Computed values

S2 Se5 Zn7 (#160) by DFT (LDA) → formation energy from the elements -0.75 eV atom⁻¹
Al2 In1 N8 Sc3 Y2 (#25), [100], [010] shear strain component = +3.6% by DFT-r2SCAN → average distance from each atom to its closest neighbor 2.190 Å, smallest first-neighbour distance of yttrium 2.281 Å, distance from yttrium to the furthest atom in its first coordination sphere 2.480 Å
Al1 B1 N2 (#187) by DFT (LDA) → calculated band gap 2.41 eV
WMo2Si6 (C222) by DFT-PBEsol → distance from silicon to the furthest atom in its first coordination sphere 2.672 Å
Ge3 N8 Si3 (#146), -1.2% (10-10) biaxial strain by DFT-PBE → electron band mass 0.36 m₀
Ca1 O2 Zn1 (#166) by LAK → calculated band gap 3.41 eV
Al1 C4 Si1 Ti6 (#187), pressure: 8 GPa by DFT-PBE → unit cell dimension a 3.035 Å, c 17.90 Å, mass density 4.539 g/cm3, average distance from each atom to its closest neighbor 2.193 Å, smallest first-neighbour distance of titanium 2.057 Å, distance from titanium to the furthest atom in its first coordination sphere 2.175 Å [experimental value: Ti3Si0.5Al0.5C2 (alloy, P63/mmc) at ambient pressure: density = 4.35 g/cm³ (polycrystal, 298 K)]
Al5Ga3N8 (P-4), -3.6% biaxial strain in the (100) plane by DFT-PBE → c 8.592 Å, mass density 4.450 g/cm3, average distance from each atom to its closest neighbor 1.893 Å, smallest first-neighbour distance of aluminum 1.878 Å, distance from aluminum to the furthest atom in its first coordination sphere 1.890 Å, strain perpendicular to the (100) plane 3.525 %
SnC (R3m), +0.75% biaxial strain in the (0001) plane by DFT-PBE → electron band mass 0.06 m₀
S1 Se5 Sn3, free-standing 2D crystal, in-plane εxx = εyy = +2% by DFT-r2SCAN → average distance from each atom to its closest neighbor 2.690 Å, out-of-plane distance between the outermost atoms 3.138 Å, smallest first-neighbour distance of tin 2.608 Å, distance from tin to the furthest atom in its first coordination sphere 2.755 Å
Br2 Cd1 Hg1 I2 (#115) by PBE+D3 (remark: doubtful) → hole effective mass mh* harmonically averaged over directions 0.673 m₀
Ba1 Ca1 F2 I2 (#160) by PBEsol0 → calculated band gap 5.18 eV
Hf1 Mo2 Ta1 Zr2 (#44) by LDA (VWN) → calculated band gap 0.00 eV
Cu3 Zn2 (#166) by PET-OMAD-S (machine-learned potential) → mean atomic volume 12.2 Å³/atom
Ga1 N2 Sc1 (#166), -1% (0001) biaxial strain by PET-MAD-S 1.6 (machine-learned potential) → ΔE vs. the undeformed cell 3.563 meV atom⁻¹, mean biaxial stress (tension positive) -5.614 GPa
Bi1 La1 Li2 S4 (#12) by mBJ → electron band mass 0.58 m₀
Re1 Se4 W1 (#6) by PBE+D3(BJ) → density of states N(E) averaged over approximately EF ± 0.4 eV 0.308 states/eV per atom
LaTaSe4 (Cmc21) by DFT-r2SCAN → calculated band gap 0.35 eV
Pd1 Pt1 Se2 (#164) by DFT-PBE → formation energy from the elements -0.18 eV atom⁻¹
Al1 In4 P5 (#160) by DFT-PBEsol → electron band mass 0.08 m₀
tetragonal GeO2, +1.6% strain applied along the [100] axis by SevenNet-l3i5 (machine-learned potential) → mean atomic volume 9.8 Å³/atom [experimental value: unstrained GeO2 (P42/mnm): volume = 9.23 Å³/atom (diffraction)]
S1 Se3 W2 (#8), -1.5% (100) biaxial strain by HSE06@PBE → calculated band gap 1.35 eV
Ir1 O6 Sr2 V1 (#87), +2% (110) biaxial strain by DFT-r2SCAN → ΔE vs. the undeformed cell 9.315 meV atom⁻¹, mean biaxial stress (tension positive) 6.426 GPa
AgCuS (Cmcm) by PET-OMat-S (machine-learned potential) (remark: without LO-TO splitting) → highest phonon wavenumber at q = 0 (without LO–TO splitting) 303 1/cm
Co2 Rh1 W1 (#123) by PET-OMat-S (machine-learned potential) → c44 178.6 GPa, ν (Hill average) 0.273, longitudinal sound speed in the polycrystalline material 5.710 km s⁻¹, polycrystalline transverse sound velocity 3.189 km s⁻¹, Debye temperature from elastic wave velocities 454.2 K
ScCuSTe (Pmm2) by DFT-r2SCAN → minimum optical phonon frequency ω_min at the Γ point (imaginary modes negative) 74.52 1/cm
Ba1 Ca1 Hf1 O6 Zr1 (#6), +3% strain applied along the [100] axis by DFT-r2SCAN → unit cell dimension a 6.019 Å, unit cell dimension b 4.095 Å, c 5.824 Å, mass density 6.285 g/cm3, average distance from each atom to its closest neighbor 2.148 Å, smallest first-neighbour distance of oxygen 2.008 Å
Ga1 La1 O4 Sr1 (#107), -1.5% (100) biaxial strain by DFT-PBE → ΔE vs. the undeformed cell 5.300 meV atom⁻¹, mean biaxial stress (tension positive) -4.227 GPa
O4 Ti1 Zr1 (#115) by SevenNet-0 (machine-learned potential) → mean atomic volume 10.9 Å³/atom
Hf1 Pt1 S4 (#10), biaxially strained by +3% in the (100) plane, cell otherwise fixed by CHGNet 0.3.0+D3(BJ) (machine-learned potential) (remark: doubtful: it relaxed to a cell whose proportions differ from the given one's by over 8%) → ΔE vs. the undeformed cell 12.85 meV atom⁻¹, mean biaxial stress (tension positive) 3.287 GPa
CdSb-type ZnSb by DFT (LDA) → mean atomic volume 22.9 Å³/atom [experimental value: volume = 24.41 Å³/atom (diffraction)]
TiVMnFe (P4mm), at 2.5 GPa by DFT-PBEsol → mean atomic volume 11.9 Å³/atom